Calculated properties

Calculations on Ba₅SrTi₄O₁₄ (Amm2, No. 38) (at a pressure of 3 GPa) with r²SCAN yield a calculated lowest direct band-gap energy E_dir of 2.358 eV.
With TPSS, we obtain for Sr₂SiS₄ (Ama2, No. 40) a calculated lowest direct band-gap energy E_dir of 3.606 eV. Experimentally, Sr2SiS4 (P21/m) has an optical gap of 4.35 eV (roughly, the onset of absorption, at an unstated temperature, by diffuse reflectance, on a powder).
Calculations on TaMoRuIr₅ (Pmm2, No. 25) with HSE (remark: doubtful: it includes the strain energy of another functional's geometry) yield a formation enthalpy of -0.57 eV atom⁻¹.
Calculations on Y₅ScNi₂Zn₄ (C2/m, No. 12) (+1% equibiaxial strain in (001)) with PET-OMAD-S (machine-learned potential) yield a volume of 20.3 Å3/atom.